According to r2SCAN, Mo$_{4}$C$_{3}$ (space group R-3m, no. 166) has an incompressibility of 276 GPa.
According to SevenNet-l3i5 (machine-learned potential), Sr$_{3}$HfFe$_{2}$O$_{9}$ (space group P4/mmm, no. 123) has an incompressibility of 138 GPa.
At the EAM (force field) level, Pt$_{2}$Cu$_{3}$Al$_{2}$ (space group R3m, no. 160) (remark: doubtful: it relaxed to a cell whose proportions differ from the given one's by over 8%) shows an incompressibility of 131 GPa.
At the PET-MAD-S 1.6 (machine-learned potential) level, Sr$_{4}$PbS$_{5}$ (space group I4/m, no. 87) shows an incompressibility of 53 GPa.
At the r2SCAN level, FrAuCu$_{2}$S$_{2}$ (space group C2/m, no. 12) shows an incompressibility of 16 GPa.
At the PET-MAD-S 1.6 (machine-learned potential) level, Ti$_{3}$TaCd$_{2}$C$_{2}$ (space group P3m1, no. 156) (cell parameters taken from Ti$_{3}$TaIn$_{2}$C$_{2}$) shows an incompressibility of 129 GPa.
At the HSE12s level, hcp elemental lithium (space group P6$_{3}$/mmc, no. 194) shows an incompressibility of 13 GPa. As measured, Li (Im-3m) has a bulk modulus of 11.6 GPa (experimental value quoted from Kittel's table).
At the PBEsol level, titanium monosulphide (TiS) (space group P-6m2, no. 187) shows an incompressibility of 156 GPa.
According to MACE-MPA-0 (machine-learned potential), Sc$_{4}$Au$_{3}$Zn (space group P4/mmm, no. 123) has an incompressibility of 79 GPa.
At the PET-MAD-S 1.6 (machine-learned potential) level, Al$_{13}$C$_{2}$ (space group R-3m, no. 166) shows an incompressibility of 69 GPa.
According to PBEsol, TaNb$_{2}$MoC$_{4}$ (space group P-1, no. 2) (P-1-type ordering) has an incompressibility of 328 GPa.
According to LDA, LiVPtHg (space group F-43m) has an incompressibility of 161 GPa.
According to PET-OMAD-S (machine-learned potential), ordered Rb$_{1.5}$K$_{0.5}$HgPb (space group Pm, no. 6) has an incompressibility of 11 GPa.
At the PET-MAD-S 1.6 (machine-learned potential) level, VMoP$_{2}$ (space group P-6m2, no. 187) shows an incompressibility of 187 GPa.
According to r2SCAN, ordered CuS$_{0.5}$Te$_{0.5}$ (space group I-42d, no. 122) has an incompressibility of 76 GPa.
According to r2SCAN, BaZn$_{2}$Si (space group P6$_{3}$/mmc, no. 194) has an incompressibility of 48 GPa.
At the r2SCAN level, ordered LaAl$_{0.25}$Ga$_{0.75}$O$_{3}$ (space group P-1, no. 2) shows an incompressibility of 185 GPa.
According to PBEsol, CrCoPt$_{6}$ (space group P4mm, no. 99) has an incompressibility of 261 GPa.
At the r2SCAN level, Mn$_{3}$Fe$_{2}$Pd (space group P3m1, no. 156) (remark: not the ground state) shows an incompressibility of 101 GPa.
At the PBEsol level, Nb$_{4}$W$_{2}$RuCu (space group R-3m, no. 166) shows an incompressibility of 231 GPa.
At the PBEsol level, RhNi$_{3}$Al$_{4}$ (space group P4/mmm, no. 123) shows an incompressibility of 181 GPa.
According to r2SCAN, ZrAl$_{2}$N (space group Cmmm, no. 65) has an incompressibility of 151 GPa.
At the SevenNet-0 (machine-learned potential) level, Au$_{3}$Ag (space group I4/mmm, no. 139) shows an incompressibility of 122 GPa.
According to PET-OMat-S (machine-learned potential), Cr2Au3Cu (space group P4/mmm) (remark: not the ground state) has an incompressibility of 116 GPa.
According to HSE06, LiGaC4N4 (space group P-43m) has an incompressibility of 26 GPa.
According to optB88-vdW, CdZn3Se4 (space group I-42m) has an incompressibility of 56 GPa.
At the r2SCAN level, ScIr$_{2}$Ga (space group Fm-3m, no. 225) shows an incompressibility of 213 GPa.
At the r2SCAN level, RuRhNi$_{2}$Cu$_{8}$ (space group I4/mmm, no. 139) shows an incompressibility of 185 GPa.
At the PBEsol level, CrFe$_{2}$Si$_{3}$ (space group Cmmm, no. 65) shows an incompressibility of 172 GPa.
At the PET-OMat-S (machine-learned potential) level, Mn2CrGa3 (space group P4/mmm) (remark: not the ground state) shows an incompressibility of 93 GPa.
At the r2SCAN level, CMn2 (space group P-3m1) shows an incompressibility of 114 GPa.
At the HSE06 level, Ti$_{2}$N$_{2}$Te (space group P-3m1, no. 164) shows an incompressibility of 138 GPa.